Computed values

compound; space group; functional; volume per atom [A^3/atom]; measured
KZn4P3; #123; r2SCAN; 20.0; KZn4P3 (R-3m): volume = 20.19 Å³/atom (200 K, diffraction)
MgTa2N3; #193; r2SCANh; 10.2; -